Computed values

When PbFe2Cl6 in P-31m is calculated with PBEsol+SOC, the magnetic moment is 0.89 μB/atom.
When MnSe2 in P-3m1 is calculated with r2SCAN-L, the density of states within about 0.2 eV of the Fermi level is 0.369 states/eV per atom, the mean Fermi velocity is 2.961 10⁵ m/s, the spin polarisation near the Fermi level is 25.66 % and the largest spin moment on one atom is 3.084 μB. In experiments on MnSe2 (cubic, Pa-3), the ordered moment is 5 μB (for Mn, 4.2 K).
We ran HSE06 on Heusler HfNi2Sn and found that its theoretical band gap is 0.00 eV. Experiment gives it a band gap of 0 eV (Heusler, a metal, no gap).
When Sr2SI2 in R-3m is calculated with BEEF-vdW, the formation energy is -2.07 eV/atom.
When Mg4CdHgS6 in P2/m is calculated with MACE-MPA-0 (machine-learned potential), the volume is 19.2 Å³/atom.
When VHfSe3Te in Pm is calculated with r2SCAN+D3(BJ), the volume is 24.2 Å³/atom.
We ran MACE-MPA-0 (machine-learned potential) on normal spinel MgAl2O4 (-1% biaxial strain in the (110) plane) and found that its volume is 9.6 Å³/atom. As measured, unstrained MgAl2O4 (Fd-3m) has a volume of 9.45 Å³/atom (diffraction).
We ran PET-OMat-S (machine-learned potential) on MnPt4Ni3 in I4/mmm (remark: without LO-TO splitting) and found that its highest zone-center phonon is 248 cm-1.
We ran MS1 on La2AsBi in P4/mmm and found that its formation energy is -1.33 eV/atom.
We ran PBEsol on BaBi2HfO6 in R3 (remark: doubtful: the cell is unstable against strain in DFT) and found that its elastic constant C44 is 28.16 GPa, its Poisson's ratio (Hill average) is 0.440, its longitudinal speed of sound in a polycrystal is 3.680 km/s, its transverse speed of sound in a polycrystal is 1.206 km/s and its elastic Debye temperature is 162.2 K.
We ran HSE06 on CaSeO3 in P21/c (-0.75% biaxial strain in the (010) plane) and found that its theoretical band gap is 5.81 eV.
When Na2PdSe2 in Cmc2_1 is calculated with PBEsol, the volume is 22.2 Å³/atom.